First-principles data

Task: estimate the PET-OMat-S (machine-learned potential) result for zirconium rhodium aluminum germanide (Zr3RhAl3Ge2) (P-62m, hexagonal).
Answer: lowest optical phonon at the zone centre (negative if imaginary) 105.4 cm⁻¹

Q: What does SCAN give for Sc2NS (R-3m, rhombohedral)?
A: The density of states within about 0.4 eV of the Fermi level is 0.320 states/eV per atom.

Task: estimate the SevenNet-0 (machine-learned potential) result for the Pd-Cu-In compound PdCu4In (F-43m, cubic).
Answer: formation energy -0.09 eV per atom

Task: estimate the WC result for Ba2HFCl2 (P-4m2, tetragonal) (remark: doubtful).
Answer: hole mass (harmonic mean over directions) 3.426 m_e

Task: estimate the GGA-PBEsol result for Ca4H3F5 (P-43m, cubic).
Answer: bulk modulus 70 GPa

Q: What does HISS give for rubidium gold silicide (RbAu3Si) (R3m, rhombohedral) ((11-20)-plane biaxial strain: +1.5%, cell clamped out of plane)?
A: The calculated smallest direct gap is 0.314 eV, the energy relative to the unstrained cell is 4.507 meV/atom and the mean in-plane stress, positive in tension is 1.979 GPa.

Task: estimate the LDA result for CrB-type TaB.
Answer: density of states within about 0.2 eV of the Fermi level 0.209 states/eV per atom and mean Fermi velocity 6.733 10⁵ m/s

Task: estimate the r²SCAN result for Cs3RbS2 (P-4m2) (at 1 GPa).
Answer: volume 41.4 Å³ per atom

Q: What does r²SCAN give for AlB2P3 (P3m1)?
A: The lowest optical phonon at the zone centre (negative if imaginary) is 124.2 cm⁻¹.

Q: What does r²SCAN give for magnesium lutetium hafnium oxide (MgLu2HfO6) (R-3, rhombohedral)?
A: The bulk modulus is 128 GPa.

Q: What does PET-OMat-S+D3(BJ) (machine-learned potential) give for P2S3 (Pnma, orthorhombic)?
A: The shear modulus (Hill average) is 11.61 GPa, the Young's modulus (Hill average) is 29.75 GPa and the Poisson's ratio (Hill average) is 0.282.

Q: What does r²SCAN give for Sc3PS2 (Immm, orthorhombic)?
A: The density of states within about 0.2 eV of the Fermi level is 0.421 states/eV per atom, the shear modulus (Hill average) is 66.91 GPa, the Young's modulus (Hill average) is 164.9 GPa, the Poisson's ratio (Hill average) is 0.232, the longitudinal speed of sound in a polycrystal is 7.385 km/s and the transverse speed of sound in a polycrystal is 4.361 km/s.

Q: What does SevenNet-0 (machine-learned potential) give for ordered Hf0.75Ti0.25O2 (C2/m, monoclinic) (-2.4% (001) biaxial strain)?
A: The volume is 12.0 Å³ per atom.

Task: estimate the r²SCAN result for RbKAg2Se2 (P4mm).
Answer: hole mass (harmonic mean over directions) 0.862 m_e

Q: What does HSE give for sodium hafnium zirconium nitride (NaHfZrN3) (C2/m, monoclinic) (remark: doubtful: it includes the strain energy of another functional's geometry)?
A: The energy of mixing from NaHf2N3 and NaZr2N3 in the P-3m1 structure is 0.455 meV/atom.

When GaP (P63mc) is measured, the band gap is 2.19 eV (nanostructure, film, 10 K, photoluminescence excitation).
Task: estimate the r²SCAN result for wurtzite GaP (P6_3mc, hexagonal) (+3.6% (10-10) biaxial strain).
Answer: calculated band gap 1.27 eV

Task: estimate the optB86b-vdW result for ordered Sr0.5Ca0.5Br (R-3m, rhombohedral).
Answer: density of states within about 0.2 eV of the Fermi level 0.608 states/eV per atom and mean Fermi velocity 3.316 10⁵ m/s

Q: What does HSE give for the Sc-Ir-Cu-Ag compound Sc6Ir3CuAg2 (Immm, orthorhombic)?
A: The formation energy is -0.77 eV per atom.

Q: What does HSE give for yttrium rhodium copper silicide (YRhCuSi2) (I-4m2, tetragonal)?
A: The density of states within about 0.2 eV of the Fermi level is 0.461 states/eV per atom, the shear modulus (Hill average) is 65.54 GPa, the Young's modulus (Hill average) is 170.3 GPa, the elastic constant C11 is 220.9 GPa, the elastic constant C12 is 74.65 GPa and the elastic constant C13 is 113.6 GPa.

Task: estimate the r²SCAN+rVV10 result for yttrium nickel zinc silicide (Y2NiZnSi2) (Pmm2, orthorhombic).
Answer: formation energy -0.80 eV per atom

Task: estimate the GGA-PBEsol result for orthorhombic SnS (Pnma, orthorhombic) (-3% (001) biaxial strain).
Answer: lowest optical phonon at the zone centre (negative if imaginary) 44.24 cm⁻¹

Task: estimate the SevenNet-0 (machine-learned potential) result for HfGeO4 (I-4m2, tetragonal).
Answer: elastic constant C44 47.81 GPa, Poisson's ratio (Hill average) 0.356, longitudinal speed of sound in a polycrystal 5.910 km/s, transverse speed of sound in a polycrystal 2.795 km/s and elastic Debye temperature 401.7 K

As measured, CaO (Fm-3m) has a band gap of 7.0 eV.
Q: What does HISS give for CaO (P63/mmc)?
A: The calculated band gap is 5.65 eV.

Q: What does GGA-PBEsol give for Ta2V2Si4SbP3 (I4mm)?
A: The longitudinal speed of sound in a polycrystal is 6.492 km/s, the transverse speed of sound in a polycrystal is 3.797 km/s and the elastic Debye temperature is 511.4 K.

Task: estimate the r²SCAN result for Al3P2As (P3m1, trigonal).
Answer: hole mass (harmonic mean over directions) 0.335 m_e

Q: What does RPA@r²SCAN give for GaAl3N4 (R-3m)?
A: The formation energy is -1.12 eV per atom.

Q: What does TM give for Sn2Pb3Si3 (Cmm2) (+1% biaxial strain in the (001) plane, other dimensions held)?
A: The density of states within about 0.2 eV of the Fermi level is 0.170 states/eV per atom.

Task: estimate the TM result for the Ba-Pt-Zn compound BaPtZn2 (R-3m, rhombohedral).
Answer: density of states within about 0.2 eV of the Fermi level 0.567 states/eV per atom and mean Fermi velocity 4.982 10⁵ m/s

Q: What does GGA-PBEsol give for SbGa3P3As (R3m, rhombohedral)?
A: The formation energy is -0.13 eV per atom.

Task: estimate the HSE result for calcium magnesium sulfide (CaMgS2) (P4/mmm, tetragonal) (+3.6% (001) biaxial strain).
Answer: volume 21.7 Å³ per atom

Task: estimate the HSE result for the Ni-Ag compound Ni7Ag (Fm-3m, cubic).
Answer: calculated band gap 0.00 eV

Q: What does TM give for ZrWSn2S8 (C2/m) (remark: doubtful: it includes the strain energy of another functional's geometry)?
A: The formation energy is -0.75 eV per atom.